Computed values

HSE06 run on MoHf7 (#123) finished: ΔEf = 0.1 eV/atom
HSE06 run on NiTi4Hf2Sb (#6) finished: theoretical VBM–CBM gap = 0.0 eV
PBEsol+DMFT run on CoCuAg (I4mm), at 8 GPa finished: long-time d-shell moment in the paramagnet (maximum over sites) = 1.438 Bohr magnetons, largest instantaneous d-electron local moment = 1.773 Bohr magnetons, effective mass enhancement = 6.039
PBEsol run on Sc2BiSbO8 (Cmmm) finished: lowest zone-centre optic mode frequency (negative when imaginary) = 103.4 cm-1
OFR2 run on Al12NbTi3 (#229) (remark: doubtful: it includes the strain energy of another functional's geometry) finished: ΔEf = -0.4 eV/atom
optB88-vdW run on MoSnPt3Se10 (P3m1) (remark: doubtful: it includes the strain energy of another functional's geometry) finished: ΔEf = -0.3 eV/atom
QSGW run on ScPbIO6 (P312) finished: theoretical Eg^dir = 4.924 eV
PBEsol run on CrScB4 (#65) finished: ΔEf = -0.7 eV/atom
MS1 run on IrUGe2 (#71) (remark: doubtful: it includes the strain energy of another functional's geometry) finished: ΔEf = -0.4 eV/atom
r2SCAN0 run on HgCd3S2Se2 (#160) finished: theoretical Eg^dir = 1.969 eV
PBEsol run on AgLa2LiO2S2 (#115) finished: cell volume per atom = 18 Å³ per atom
MGGAC run on Co5Ca (#191), [11-20]–[1-100] shear strain: +3.6% (remark: doubtful: the cells may be in different spin or electronic states, so their differences needn't come from the stated change) finished: density of states N(E) averaged over approximately EF ± 0.2 eV = 0.590 states/eV per atom, spin polarisation in the vicinity of the Fermi level = -64.54 %, highest spin magnetic moment among all atomic sites = 1.876 Bohr magnetons
PBEsol run on BiSnAg (#70) finished: density of states N(E) averaged over approximately EF ± 0.4 eV = 0.414 states/eV per atom
r2SCAN run on WMn3O6 (#148), -1.5% strain along [11-20], no Poisson relaxation (remark: not the ground state) finished: highest spin magnetic moment among all atomic sites = 4.484 Bohr magnetons, energy relative to the unstrained structure = 2.202 meV/atom, σ (uniaxial, tension positive) = -3.588 GPa; vs experiment: unstrained WMn3O6 (Ni3TeO6-type, R3): ordered moment 4.2 μB (for Mn, 5 K, neutron powder diffraction)
RPA@r2SCAN run on MnF3 (#221), non-spin-polarized (remark: doubtful: it includes the strain energy of another functional's geometry) finished: energy relative to the FM-initialized state = 1886 meV per Mn atom
r2SCAN+D3(BJ) run on C5H4N2S2 (#11) finished: cell volume per atom = 12 Å³ per atom
EAM (force field) run on MoCu5 (Cmmm) (remark: doubtful: it relaxed to a cell whose proportions differ from the given one's by over 8%) finished: cell volume per atom = 13 Å³ per atom
BEEF-vdW run on AgPt3Si6 (#166) finished: density of states N(E) averaged over approximately EF ± 0.2 eV = 0.202 states/eV per atom
PET-OMat-S (machine-learned potential) run on AuBe5-type Ni5U, (111) plane strained biaxially by +4.5% finished: energy relative to the unstrained structure = 46.92 meV/atom, direction-averaged in-plane stress σip (positive for tension) = 11.77 GPa
r2SCAN run on gamma-WO3, (010) plane strained biaxially by +1.5% finished: theoretical VBM–CBM gap = 1.6 eV; vs experiment: unstrained WO3 (monoclinic, P21/c): band gap 2.8 eV
HSE12s run on HfWS2Se2 (Cm) finished: theoretical VBM–CBM gap = 0.0 eV
r2SCAN run on NbZrGe2 (#187), at 5 gigapascals finished: cell volume per atom = 19 Å³ per atom
HSEsol run on Co2Ru3 (#139), +2.4% strain applied along the [001] axis (remark: doubtful: the cells may be in different spin or electronic states, so their differences needn't come from the stated change) finished: density of states N(E) averaged over approximately EF ± 0.2 eV = 0.529 states/eV per atom, spin polarisation in the vicinity of the Fermi level = 5.46 %, highest spin magnetic moment among all atomic sites = 2.135 Bohr magnetons
PET-OMat-S (machine-learned potential) run on Fe2Te (#12) finished: G_Hill = 24.15 GPa, Young's modulus (Voigt–Reuss–Hill average) = 64.45 GPa, Voigt-Reuss-Hill Poisson ratio ν_VRH = 0.334, longitudinal acoustic velocity (polycrystalline average) = 3.517 km s⁻¹, vt (polycrystal) = 1.754 km s⁻¹, θD^el = 228.4 K
MACE-MPA-0 (machine-learned potential) run on AlBi2TiO6 (#146) finished: G_Hill = 42.61 GPa, Young's modulus (Voigt–Reuss–Hill average) = 113.7 GPa, C11 = 210.4 GPa, C12 = 121.5 GPa, C13 = 63.30 GPa, C33 = 148.2 GPa
SevenNet-0+D3(BJ) (machine-learned potential) run on H4GeNI3 (#146) (remark: doubtful: it relaxed to a cell whose proportions differ from the given one's by over 8%) finished: cell volume per atom = 21 Å³ per atom
r2SCAN run on MgRbCsI4 (#65) (remark: doubtful) finished: hole effective mass mh* harmonically averaged over directions = 1.168 m_0
r2SCAN+D3(BJ) run on Ti2HfSe6 (#12) finished: density of states N(E) averaged over approximately EF ± 0.2 eV = 0.126 states/eV per atom
r2SCAN run on Sc4AsP3S8Se8 (C2) finished: electron effective mass m* = 1.20 m_0
HSE06 run on Sn2CuAuNi8 (#156) finished: ΔEf = 0.0 eV/atom
MACE-MPA-0 (machine-learned potential) run on ZnGe2O5 (#15) finished: ΔEf = -1.7 eV/atom
r2SCAN run on Rh4Co (#87), same cell size and shape as IrRh4 finished: average nearest-neighbour interatomic distance = 2.667 Å, average nearest-neighbor distance at the 12-coordinate Co site = 2.686 Å